| Compound | Symmetry | Case | Theory | Remark | Result | experiment |
|---|---|---|---|---|---|---|
| Au3Cl2Br | Immm | - | DFT-PBE | - | density of electronic states g(E) within roughly 0.2 eV on either side of the Fermi level 0.349 states/eV per atom | - |
| trigonal GeSb$_4$Te$_7$ | - | (0001) in-plane biaxial strain of +1% | rVV10 | - | strain energy 1.351 meV/atom; mean biaxial stress (tension positive) 0.649 GPa | - |
| Zn$_3$Cu$_5$O$_8$ | No. 99 | - | hybrid DFT (HSE06) | - | max. atomic spin moment m$_s$ 0.745 μ_B | - |
| ZrNbMn | No. 74 | uniaxial strain ε = +1.6% along [001] | SevenNet-0 (machine-learned potential) | doubtful: it relaxed to a cell whose proportions differ from the given one's by over 8% | volume per atom 17.3 A^3/atom | - |
| anatase-type ZrO$_2$ | - | (001) in-plane biaxial strain of +1.5% | SCAN | - | calculated band gap E$_g$ 4.29 eV | unstrained ZrO2 (phase not stated): band gap = 5.8 eV |
| Pb2SSe | R3m | - | DFT-PBE | - | formation energy from the elements -0.40 eV/atom | - |
| TiO2 | Pnma | +0.75% shear strain between [100] and [010] | DFT (r2SCAN) | - | lowest zone-center optical phonon frequency (negative if imaginary) 30.02 cm-1; one-third of the trace of the high-frequency dielectric tensor 3.997; n$_∞$ (orientational average) 1.999 | unstrained TiO2 (phase not stated): refractive index = 2.71 (average index); unstrained TiO2 (rutile, P42/mnm): electronic permittivity = 7.37 (weighted mean over directions) |
| W$_4$Pt$_3$ | No. 107 | - | PET-OMat-S (machine-learned potential) | - | G$_{Hill}$ 63.33 GPa; Young's modulus (Voigt–Reuss–Hill average) 176.1 GPa; Poisson's ratio (Voigt–Reuss–Hill average) 0.390; polycrystalline longitudinal sound velocity 4.221 km s⁻¹; transverse sound velocity v$_t$ of the polycrystalline aggregate 1.790 km s⁻¹; elastic Debye temperature θ$_D$ 239.9 K | - |
| ordered Mo$_{0.75}$W$_{0.25}$S$_2$ | No. 44 | - | PBE0 | - | calculated minimum vertical band gap 2.716 eV | - |
| L10 AuCu | P4/mmm | at 3 GPa | PET-OMat-S (machine-learned potential) | - | volume per atom 14.6 A^3/atom | AuCu (P4/mmm) at ambient pressure: volume = 14.39 Å³/atom (diffraction) |
| inverse spinel NiCo$_2$O$_4$ | No. 74 | - | PBE+U | - | net magnetization 0.57 μB per atom | NiCo2O4 (spinel, Fd-3m): saturation moment per atom = 0.214 μB (0 K) |
| ordered In$_{0.5}$Ga$_{0.5}$N | No. 156 | - | DFT (r2SCAN) | - | calculated minimum vertical band gap 0.680 eV | In0.5Ga0.5N (alloy, wurtzite, P63mc): band gap = 1.75 eV (film, 295 K, optical absorption) |
| Zr3O | R-3c | +1.5% uniaxial strain along [0001] | AM05 | - | calculated band gap E$_g$ 0.00 eV | - |
| KYAl$_2$Sb$_2$ | No. 25 | at p = 3 GPa | DFT-PBE | - | volume per atom 26.8 A^3/atom | - |
| Cu$_2$PbO$_2$ | No. 15 | - | SevenNet-0 (machine-learned potential) | - | formation energy from the elements -0.73 eV/atom | - |
| YAlN2 | Pmmn | - | DFT-PBE | - | calculated minimum vertical band gap 0.984 eV | - |
| WPI | - | sheet, +1.5% biaxial strain in its plane | MACE-MPA-0 (machine-learned potential) | without LO-TO splitting | ω$_{max}$(Γ) 259 cm-1 | - |
| ZnTe | No. 180 | - | GW (G0W0@PBE) | - | calculated minimum vertical band gap 1.171 eV | ZnTe (F-43m): band gap = 2.26 eV (bulk) |
| PdCu$_4$Al$_4$Sn | No. 8 | (001) biaxial strain, ε$_∥$ = +1.5%, ε$_⊥$ = 0 | DFT-PBEsol | - | strain energy 5.600 meV/atom; mean biaxial stress (tension positive) 4.080 GPa | - |
| Ni$_4$CrGeO$_8$ | No. 216 | - | PBE+U | - | formation energy from the elements -1.61 eV/atom | - |
| La2FeAlO6 | P4/mmm | - | PET-OMat-S (machine-learned potential) | - | volume per atom 11.3 A^3/atom | - |
| TlIn$_2$P$_3$ | No. 119 | - | PET-OMat-S (machine-learned potential) | - | formation energy from the elements -0.08 eV/atom | - |
| TiN | - | (001) in-plane biaxial strain of +0.75% | optB88-vdW | - | density of electronic states g(E) within roughly 0.2 eV on either side of the Fermi level 0.444 states/eV per atom; ⟨v$_F$⟩ 6.719 10⁵ m/s; strain energy 2.073 meV/atom; mean biaxial stress (tension positive) 4.634 GPa | - |
| CdI$_2$ | - | two-dimensional crystal | DFT (r2SCAN) | - | mean distance to the closest neighbouring atom 2.816 Å; thickness between the outermost atoms 3.496 Å; unit cell dimension a 4.417 Å; mean distance between the cadmium site and the 4 closest atoms 2.816 Å | - |
| MoPt | No. 187 | (0001) in-plane biaxial strain of -2% | DFT-PBEsol | doubtful | strain energy 22.19 meV/atom | - |
| Ag$_2$CdSiSe$_4$ | No. 5 | - | HSE06@PBE | - | calculated band gap E$_g$ 1.67 eV | - |
| Ti | No. 229 | - | SevenNet-0 (machine-learned potential) | - | volume per atom 17.2 A^3/atom | volume = 17.68 Å³/atom (298 K, diffraction) |
| Hf2ZrSe3Te3 | P3m1 | -0.5% biaxial strain in the (0001) plane | PBE+D3(BJ) | - | density of electronic states g(E) within roughly 0.2 eV on either side of the Fermi level 0.251 states/eV per atom; strain energy 0.517 meV/atom; mean biaxial stress (tension positive) -0.500 GPa | - |
| YLiOSe | No. 156 | - | DFT (r2SCAN) | - | formation energy from the elements -2.42 eV/atom | - |
| CoZnO$_3$ | No. 148 | uniaxial strain ε = -1% along [0001] | DFT-PBEsol | - | unit cell dimension a 4.898 Å; c-axis length 13.38 Å; ρ$_{calc}$ 6.177 g/cm^3; mean distance to the closest neighbouring atom 1.877 Å; shortest O–X distance (X in the first shell) 1.855 Å; distance from O to its farthest first-shell neighbor 1.964 Å | - |
| Y2GaInN4 | I-4m2 | on the lattice of Y2ScInN4 | MS2 | - | CBM effective mass 0.16 mₑ | - |
| Li$_2$Sn$_2$C$_3$ | No. 160 | - | SevenNet-l3i5 (machine-learned potential) | - | c$_{44}$ 31.68 GPa | - |